Simulation summary

Q: What does HSE06@PBE give for hafnium zirconium sulfide (HfZrS$_{4}$) [#119]?
A: The calculated electronic band gap is 1.30 eV.

Q: What does rVV10 give for MnSb2Se4 [C2/m] (spins ferromagnetic) (remark: doubtful: the gap is so narrow that the bands may be crossed or inverted)?
A: The calculated electronic band gap is 0.13 eV.
Experimentally, MnSb2Se4 (C2/m) has a band gap of 0.31 eV (powder, infrared diffuse reflectance).

Q: What does LDA give for palladium germanide (Pd$_{2}$Ge) [#194] (pressure: 4.5 GPa)?
A: The calculated electronic band gap is 0.00 eV.

Q: What does LAK give for strontium hafnium antimonide (SrHfSb$_{6}$) [#8] (pressure: 1.5 GPa)?
A: The calculated electronic band gap is 0.00 eV.